NaBi3V2O10 (P1): calculated and measured properties

### Volume
| source | value | notes |
|---|---|---|
| lab | 14.93 Å³/atom | diffraction |
| DFT-r2SCAN | 15.03 Å³/atom | calculated |